Volume, by material and method

BaSi (Cmcm). Calculations give 31.08 Å³/atom with r²SCAN+rVV10, 31.31 Å³/atom with HISS, 29.33 Å³/atom with LDA, 31.74 Å³/atom with PBE, 30.04 Å³/atom with PBEsol, 31.61 Å³/atom with MACE-MPA-0 (machine-learned potential), 30.27 Å³/atom with PBE+D3(BJ) and 31.42 Å³/atom with HSE06. Measurements give 30.97 Å³/atom (diffraction).

Nd2Ni2Cd (P4/mbm). Calculations give 21.35 Å³/atom with r2SCAN and 21.63 Å³/atom with PBE. In the lab it is 21.33 Å³/atom (diffraction).

Rb3ScCl6 (Fm-3m). Calculations give 35.14 Å³/atom with PET-OMat-S (machine-learned potential), 32.98 Å³/atom with r²SCAN+rVV10, 33.06 Å³/atom with PBEsol, 34.69 Å³/atom with AM05, 33.55 Å³/atom with SCAN, 35.29 Å³/atom with BLYP and 33.89 Å³/atom with r2SCAN. Experiment gives 30.52 Å³/atom (293 K, diffraction).

FeBr2 (P-3m1). Calculations give 25.32 Å³/atom with r²SCAN+D4, 29.4 Å³/atom with HSE06, 24.08 Å³/atom with optB86b-vdW, 26.48 Å³/atom with r2SCAN, 24.24 Å³/atom with PBEsol, 22.03 Å³/atom with LDA, 28.9 Å³/atom with PBE and 26.68 Å³/atom with r²SCANh. Experiment gives 25.63 Å³/atom (293 K, diffraction).

C5H6ClN3O (Pnma). Calculations give 10.29 Å³/atom with r²SCAN+rVV10. Experiment gives 10.77 Å³/atom (293 K, diffraction).

Ca4Au10In3 (Cmce). Calculations give 20.94 Å³/atom with r2SCAN. Experiment gives 20.62 Å³/atom (273 K, diffraction).

Ta4SiTe4 (Pbam). Calculations give 26.18 Å³/atom with r²SCAN+rVV10 and 27.89 Å³/atom with r2SCAN. Measurements give 25.67 Å³/atom (diffraction).

C10H7BrN2 (P21/c). Calculations give 10.58 Å³/atom with r²SCAN+rVV10. Experiment gives 11.02 Å³/atom (120 K, diffraction).

K11In6Bi9 (P-1). Calculations give 36.1 Å³/atom with r²SCAN+rVV10. In the lab it is 36.54 Å³/atom (diffraction).

C4H14N2O6P2Zn2 (P21/c). Calculations give 8.78 Å³/atom with r²SCAN+rVV10. In the lab it is 9.36 Å³/atom (293 K, diffraction).

SrCa(CO3)2 (Pmc21). Calculations give 12.82 Å³/atom with SevenNet-l3i5 (machine-learned potential), 12.81 Å³/atom with PBE, 12.85 Å³/atom with CHGNet 0.3.0 (machine-learned potential), 11.84 Å³/atom with r²SCAN+rVV10 and 12.31 Å³/atom with r2SCAN. Measurements give 12.24 Å³/atom (diffraction).

Ba2ZnSi2O7 (C2/c). Calculations give 14.67 Å³/atom with PBEsol, 14.16 Å³/atom with LDA, 15.42 Å³/atom with B3LYP, 15.33 Å³/atom with PBE, 14.98 Å³/atom with HSE06, 14.89 Å³/atom with r2SCAN, 14.96 Å³/atom with PBE0 and 14.68 Å³/atom with r²SCAN+rVV10. Measurements give 14.81 Å³/atom (293 K, diffraction).